{"compound": "tetragonal Au5Zn4Si", "space_group": "No. 123", "method": "PET-OMat-S (machine-learned potential)", "volume [Å³/atom]": 16.4}
{"compound": "InGaAs2", "space_group": "P3m1", "system": "+2.4% biaxial strain in the (10-10) plane", "method": "DFT (r2SCAN)", "volume [Å³/atom]": 26.5}
{"compound": "C6Br6", "space_group": "P21/c", "system": "+1.5% biaxial strain in the (100) plane", "method": "CHGNet 0.3.0+D3(BJ) (machine-learned potential)", "remark": "doubtful: it relaxed to a cell whose proportions differ from the given one's by over 8%", "volume [Å³/atom]": 20.7}
{"compound": "AuAlTeSe", "space_group": "P4mm", "system": "at 8 GPa", "method": "DFT (PBEsol)", "volume [Å³/atom]": 20.0}
{"compound": "Zr4TiSe5", "space_group": "C2/m", "method": "DFT (PBEsol)", "volume [Å³/atom]": 20.4}
{"compound": "Ba2IrO4", "space_group": "I4/mmm", "system": "+2% biaxial strain in the (001) plane", "method": "r2SCAN+SOC", "volume [Å³/atom]": 15.8}
{"compound": "ZnS", "space_group": "P3m1", "method": "DFT (PBEsol)", "volume [Å³/atom]": 19.2, "expt.": "ZnS (8-layer polytype, P63mc): volume 19.71 Å³/atom (diffraction)"}
{"compound": "monoclinic HfO2", "space_group": "P21/c", "system": "-0.75% biaxial strain in the (001) plane", "method": "PET-OMAD-S (machine-learned potential)", "volume [Å³/atom]": 11.2, "expt.": "unstrained HfO2 (P21/c): volume 11.53 Å³/atom (diffraction)"}
{"compound": "orthorhombic ordered Mg0.25Zn0.5Hg0.25Se", "space_group": "No. 42", "method": "DFT (r2SCAN)", "volume [Å³/atom]": 25.2}
{"compound": "Co2WGe3", "space_group": "P-4m2", "method": "MACE-MPA-0 (machine-learned potential)", "volume [Å³/atom]": 15.2}
{"compound": "tetragonal NbVRu4Zn2", "space_group": "No. 123", "system": "+0.5% uniaxial strain along [110]", "method": "DFT (PBEsol)", "volume [Å³/atom]": 13.8}
{"compound": "hexagonal Ta4Fe3", "space_group": "No. 191", "method": "DFT (PBEsol)", "volume [Å³/atom]": 14.5}